Computed values

Hf2ZrSiS8 (P-42m) by HSE06 hybrid DFT => calculated bandgap energy 1.6 eV
Mg2Zn2STe3 (R3m) by HSE06 hybrid DFT => elastic stiffness coefficient c33 87.27 GPa, elastic stiffness coefficient c44 15.56 GPa, Poisson's ratio (Hill) 0.328, speed of sound (longitudinal, polycrystalline) 3.964 km/s, transverse sound velocity vt of the polycrystalline aggregate 2.006 km/s, Debye temperature from elastic constants 218.5 K
Cu2Ga2SiGeSe8 (C2) by SevenNet-0+D3(BJ) (machine-learned potential) => K0 41 GPa
Mg7Ga (P-6m2), keeping the Mg7Sn lattice by DFT (PBEsol) => calculated bandgap energy 0.0 eV
As2SO2 (C2) by HSE06+D3 => minimum first-shell coordination distance d_min of O 1.794 Å, largest O–ligand distance in the first coordination shell 1.806 Å
HfZr2Pt4Ge4 (Immm) by r2SCAN+rVV10 => atomic volume 17 Å3/atom
Na2LaSbSe4 (P2/m) by PET-MAD-S 1.6 (machine-learned potential) => Voigt–Reuss–Hill shear modulus 22.19 GPa, Hill Young's modulus EH 55.30 GPa, Poisson's ratio (Hill) 0.246, speed of sound (longitudinal, polycrystalline) 3.729 km/s, transverse sound velocity vt of the polycrystalline aggregate 2.164 km/s, Debye temperature from elastic constants 237.5 K
PbCd2Se3 (C2/c) by HSE06 hybrid DFT (remark: doubtful: it includes the strain energy of another functional's geometry) => E_form -0.6 eV/atom
Sc4PTeSeS (P2/m) by PET-OMAD-S (machine-learned potential) => Voigt–Reuss–Hill shear modulus 56.93 GPa, Hill Young's modulus EH 140.7 GPa, Poisson's ratio (Hill) 0.235, speed of sound (longitudinal, polycrystalline) 5.897 km/s, transverse sound velocity vt of the polycrystalline aggregate 3.469 km/s, Debye temperature from elastic constants 423.7 K
Fe3CuO (Pm-3m) by PET-OMat-S (machine-learned potential) => speed of sound (longitudinal, polycrystalline) 4.417 km/s, transverse sound velocity vt of the polycrystalline aggregate 1.914 km/s, Debye temperature from elastic constants 266.5 K
Ba2SnOS3 (Immm) by SevenNet-0+D3(BJ) (machine-learned potential) => Voigt–Reuss–Hill shear modulus 23.87 GPa, Hill Young's modulus EH 62.35 GPa, Poisson's ratio (Hill) 0.306, speed of sound (longitudinal, polycrystalline) 4.156 km/s, transverse sound velocity vt of the polycrystalline aggregate 2.197 km/s, Debye temperature from elastic constants 252.6 K
Fe9Co2Pd (P4/mmm) by SevenNet-0 (machine-learned potential) => E_form -0.1 eV/atom
TiVMoGa4 (I-4m2) by PET-OMAD-S (machine-learned potential) => elastic stiffness coefficient c44 78.33 GPa, Poisson's ratio (Hill) 0.249, speed of sound (longitudinal, polycrystalline) 5.813 km/s, transverse sound velocity vt of the polycrystalline aggregate 3.358 km/s, Debye temperature from elastic constants 450.7 K
IrAgNi2Al4 (I4mm) by DFT (PBEsol) (remark: without LO-TO splitting) => ω_max(Γ) 341 cm⁻¹
Ti2VSi2 (P4/mbm) by r2SCAN meta-GGA => E_form -0.7 eV/atom
Ta3NbSn2O12 (P1) by DFT-LDA (remark: doubtful: it includes the strain energy of another functional's geometry) => E_form -2.8 eV/atom
TlInMnSnI6 (R3) by PET-OMat-S (machine-learned potential) => E_form -0.6 eV/atom
Y4C3 (I-43d) by r2SCAN meta-GGA => E_form -0.5 eV/atom
Rb2TeCl4I2 (I4/m) by PET-OMat-S (machine-learned potential) => atomic volume 40 Å3/atom
SrMgPt4Sn2 (R-3m), +1.5% [0001] uniaxial strain by v2-sregTM => calculated bandgap energy 0.0 eV
Rb4ZrTiAs4 (I222), keeping the Rb4ZrTiSb4 lattice by HSE06 hybrid DFT => calculated Eg (direct) 1.163 eV, Voigt–Reuss–Hill shear modulus 5.14 GPa, Hill Young's modulus EH 11.04 GPa, Poisson's ratio (Hill) 0.073, speed of sound (longitudinal, polycrystalline) 1.915 km/s, transverse sound velocity vt of the polycrystalline aggregate 1.299 km/s
MgCd3SeTe3 (P3m1) by HSEsol => calculated Eg (direct) 1.288 eV, median optical excitation energy 5.228 eV
NbMn2O6 (C2/m) by HSE06 hybrid DFT => N(E) within ~0.2 eV of EF 0.157 states/eV per atom, spin polarization near the Fermi level 100 %, maximum local spin moment 3.231 μB
Cd4HgSe2Te3 (R3m) by Stillinger-Weber (force field) => atomic volume 31 Å3/atom
LiCuIn2Se4 (I-42m) by HSEsol => calculated Eg (direct) 1.222 eV; vs experiment: LiCuIn2Se4 (alloy, I-42d): band gap = 1.5 eV
Pb3P2O8 (C2/m) by rev-vdW-DF2 (remark: doubtful: it relaxed to a cell whose proportions differ from the given one's by over 8%) => E_form -2.0 eV/atom; vs experiment: Pb3P2O8 (C2/c): formation enthalpy = -620.3 kcal/mol (single crystal, 298 K)
DyCoAl2 (Cmcm) by MACE-MPA-0 (machine-learned potential) (remark: without LO-TO splitting) => ω_max(Γ) 313 cm⁻¹
In4SnS4 (Pa-3) by PET-MAD-S 1.6 (machine-learned potential) => atomic volume 27 Å3/atom
Nb4InGaC2 (P-6m2), -2.4% (0001) biaxial strain by r2SCAN meta-GGA => N(E) within ~0.2 eV of EF 0.412 states/eV per atom, E_strained − E_unstrained 16.60 meV/atom, average in-plane stress (tensile positive) -7.490 GPa
YNbGe (I4/mmm) by PET-MAD-S 1.6 (machine-learned potential) => elastic stiffness coefficient c44 70.36 GPa, Poisson's ratio (Hill) 0.253
MnBSbO (Pmc21), keeping the MnBAsO lattice by HSE06 hybrid DFT => maximum local spin moment 3.979 μB
TaCo4Si5 (P4/mmm) by r2SCAN meta-GGA => atomic volume 11 Å3/atom